Simulation summary

| Formula | Space group | Case | observed | Theory | Remark | Result |
|---|---|---|---|---|---|---|
| Ga6N5P | Cm | +1.5% uniaxial strain along [010] | - | MACE-MPA-0 (machine-learned potential) | - | V/N 13 Å3/atom |
| NbW3CrN5 | P3m1, trigonal | - | - | DFT (r2SCAN) | - | D(E) averaged from about 0.2 eV below to about 0.2 eV above E_F 0.481 states/eV per atom; spin polarisation near the Fermi level 16.97 % |
| WMo3N4 | P2/m | -1% uniaxial strain along [010] | - | DFT (PBEsol) | - | V/N 10 Å3/atom |
| ordered Sn1.5Ge1.5N4 | P-6, hexagonal | - | - | DFT (PBEsol) | - | V/N 14 Å3/atom |
| Ge3Si2C | Imm2, orthorhombic | external pressure of 5 GPa | - | revTPSS | - | D(E) averaged from about 0.2 eV below to about 0.2 eV above E_F 0.098 states/eV per atom |
| Mg3Cd3SeTe5 | P3m1 | +2.4% biaxial strain in the (10-10) plane | - | PET-MAD-S 1.6 (machine-learned potential) | - | elastic strain energy 6.879 meV/atom; mean biaxial stress (tension positive) 1.378 GPa |
| YScGaN3 | I4mm, tetragonal | - | - | PET-OMAD-S (machine-learned potential) | - | wavenumber of the lowest-lying optical phonon at the Brillouin zone centre (negative if imaginary) -176.4 cm-1 |
| TiTaAl6 | Cmmm | - | - | PET-MAD-S 1.6 (machine-learned potential) | without LO-TO splitting | highest phonon wavenumber at q = 0 (without LO–TO splitting) 373 cm-1 |
| Sb2Te3 | - | free-standing 2D crystal | - | HSE06@PBE | - | VBM depth below vacuum 5.2 eV |
| Li4AgCl5 | I4/mmm | - | - | vdW-DF-cx | - | calculated energy gap 2.2 eV |
| CsCl-type PdCu | - | - | volume 13.34 Å³/atom (diffraction) | DFT (PBEsol) | - | V/N 13 Å3/atom |
| AgCu5Sn2 | Pm | +3% biaxial strain in the (100) plane | - | optB88-vdW | - | D(E) averaged from about 0.4 eV below to about 0.4 eV above E_F 0.261 states/eV per atom |
| ordered Ga0.8Al0.2P0.2Sb0.8 | Cm, monoclinic | - | - | PET-MAD-S 1.6 (machine-learned potential) | - | Hill shear modulus 32.77 GPa; polycrystalline Young's modulus (Hill) 81.55 GPa |
| GaAl2N2Sb | P21, monoclinic | - | - | DFT (PBE) | - | formation enthalpy -0.5 eV atom⁻¹ |
| cubic SrSnO3 | Pm-3m, cubic | - | SrSnO3 (Pnma): optical gap 4.1 eV (roughly, an indirect gap, at an unstated temperature) | HSE06@PBE | - | calculated energy gap 3.6 eV |
| MgHgZnO3 | P3m1 | - | - | HSE03 | - | calculated lowest direct bandgap 0.797 eV |